First-principles data

| Compound | Symmetry | Case | Method | Remark | Result | lab value |
|---|---|---|---|---|---|---|
| tetragonal Ba2ZrGeO6 | P4/mmm, #123 | on the lattice of Ba2ZrSnO6 | HSE06 | - | theoretical smallest direct gap 3.044 eV | - |
| Ca6ZrSe8 | Fm-3m | -2.4% biaxial strain in the (111) plane | PET-OMat-S (machine-learned potential) | - | ΔE vs. the undeformed cell 8.331 meV per atom; avg. in-plane stress (+ = tension) -2.069 GPa | - |
| Pt6GaSb | Fm-3m | - | PBEsol | - | volume 15.5 Å³ per atom | - |
| arsenopyrite iron arsenic sulfide | - | at 3 GPa | PET-OMAD-S (machine-learned potential) | - | Voigt–Reuss–Hill shear modulus 115.4 GPa; VRH Young's modulus 279.6 GPa; Poisson's ratio (Voigt–Reuss–Hill average) 0.212; longitudinal wave speed cL in a polycrystal 6.910 km/s; shear sound speed (polycrystalline) 4.178 km/s; Debye temperature derived from elastic moduli 575.5 K | - |
| monoclinic sodium ozonide | P21, #4 | - | HSE06 | doubtful: it relaxed to a cell whose proportions differ from the given one's by over 8% | volume 13.6 Å³ per atom | NaO3 (Imm2): volume 13.33 Å³/atom (diffraction) |
| rhombohedral LaCo2Al | R-3m, #166 | on the lattice of LaPd2Al | mBEEF | - | theoretical energy band gap 0.00 eV | - |
| tetragonal Cu2AuIn | P4/mmm, #123 | - | HSE06 | - | incompressibility 115 GPa | - |
| orthorhombic LaAuOS | Cmme, #67 | - | HSE06 | - | theoretical smallest direct gap 1.707 eV; hole conductivity effective mass (directional harmonic mean) 0.329 m_0 | - |